Q: What does DFT (PBEsol) give for a neutral C vacancy in LaCoC (P42/mmc) (24-atom cell)?
A: The spin polarisation near the Fermi level is -5.44 %, the net spin moment of the cell is 1.481 μB and the largest spin moment on one atom is 0.398 μB.

Q: What does DFT-LDA give for the (110) facet of orthorhombic C2Ge2Si3Sn (Fmm2) (7.4 Å film)?
A: The work function is 4.62 eV.

Task: estimate the r2SCAN meta-GGA result for Pb2Hg2SeS3 (P3m1).
Answer: theoretical band gap 0.88 eV

Q: What does DFT (PBEsol) give for monoclinic Al3As3InP (Pm)?
A: The transverse speed of sound in a polycrystal is 3.052 km/s and the elastic Debye temperature is 353.6 K.

Q: What does r2SCAN meta-GGA give for rock-salt LaTe?
A: The volume is 34.2 Å³/atom.
As measured, it has a volume of 33.22 Å³/atom (diffraction).

Task: estimate the DFT (PBEsol) result for the (10-10) facet of trigonal La2O3Y (P-3m1) (12.1 Å film).
Answer: surface energy 1.28 J/m2

Task: estimate the r²SCAN-L result for the (001) facet of AlLuO3 perovskite (5.1 Å film).
Answer: electron affinity 2.08 eV

Task: estimate the MS1 result for the (100) surface of AgVF6 (C2/m) (11.8 Å film) (remark: doubtful: it includes the strain energy of another functional's geometry).
Answer: surface energy 0.09 J/m2